{"formula": "In2Al4P5Sb", "sg": "P3m1", "case": "In_i^{0} center, 36-atom supercell", "xc": "r2SCAN meta-GGA", "remark": "doubtful", "total spin moment per cell [μ_B]": 0.321, "maximum local spin moment [μ_B]": 0.007}
{"formula": "TlTaOBr4", "sg": "C2", "xc": "rev-vdW-DF2", "unit cell dimension a [Å]": 13.22, "length of lattice vector b [Å]": 3.885, "lattice parameter c [Å]": 7.751, "ρ [g/cm3]": 6.312, "mean nearest-neighbour (NN) spacing [Å]": 2.495, "mean nearest-neighbour (NN) separation for tantalum [Å]": 1.939}
{"formula": "V11Ru", "sg": "C2/m", "case": "Hf_V center (site 3 of 5), substituted fraction x = 1/22", "xc": "DFT (PBEsol)", "unit cell dimension a [Å]": 7.321, "length of lattice vector b [Å]": 12.64, "lattice parameter c [Å]": 4.220, "avg. dopant–NN distance (8 neighbors) [Å]": 2.684, "change in average atomic volume [%]": 2.534}
{"formula": "wurtzite GaP", "sg": "P63mc", "case": "As substituting for Ga, 1 in 24", "xc": "PBEsol+D3(BJ)", "theoretical widest band gap in the vicinity of the Fermi level [eV]": 0.689, "theoretical HOMO-LUMO gap [eV]": 0.689, "experimental value": "GaP (P63mc): band gap = 2.19 eV (nanostructure, film, 10 K, photoluminescence excitation)"}
{"formula": "Ta2NbN3", "sg": "P63/mmc", "case": "v_N^{0} center (next to 3 Nb and 3 Ta), 48-atom supercell", "xc": "r2SCAN meta-GGA", "density of states within about 0.4 eV of the Fermi energy [states/eV per atom]": 0.294}
{"formula": "ordered CdS0.125Se0.25Te0.625", "sg": "Pmm2", "case": "Sb_Te center (site 1 of 3), substituted fraction x = 1/10", "xc": "DFT-LDA", "theoretical HOMO-LUMO gap [eV]": 0.000}
{"formula": "(11-20) BaAuGe surface", "sg": "P-6m2", "case": "4.4 Å slab", "xc": "r2SCAN meta-GGA", "density of states within about 0.2 eV of the Fermi energy [states/eV per atom]": 1.138}
{"formula": "ordered Cd0.8Hg0.2Te0.4Se0.6", "sg": "Cm", "xc": "r2SCAN meta-GGA", "V/N [Å³/atom]": 31.5}
{"formula": "In3Ga2AlAs6", "sg": "Pmm2", "case": "Si_Ga center, substituted fraction x = 1/4", "xc": "r2SCAN meta-GGA", "unit cell dimension a [Å]": 4.194, "length of lattice vector b [Å]": 12.48, "lattice parameter c [Å]": 5.874, "avg. dopant–NN distance (4 neighbors) [Å]": 2.421, "change in average atomic volume [%]": 0.500}
{"formula": "(010) InSn3Bi surface", "sg": "P21/m", "case": "6.0 Å slab", "xc": "HISS+SOC", "WF [eV]": 4.04}
{"formula": "W2CrPdN", "sg": "P4/mmm", "xc": "HSE06 hybrid DFT", "theoretical bandgap energy [eV]": 0.00}
{"formula": "CaLaPd4Ga2", "case": "(11-20) surface slab, around 9 Å in thickness", "xc": "r2SCAN meta-GGA", "density of states within about 0.2 eV of the Fermi energy [states/eV per atom]": 0.542}